How well do first-principles methods describe bixbyite-type V2O3?

Lattice constant a
- calculated, DFT-PBEsol: 9.284 Å
- calculated, DFT (r2SCAN): 9.356 Å
- calculated, DFT-PBE: 9.409 Å
- measured: 9.382 Å (cubic bixbyite, 4 K, neutron powder diffraction)
- measured: 9.394 Å (cubic bixbyite, 298 K, X-ray powder diffraction)
- measured: 9.396 Å (298 K, powder X-ray diffraction)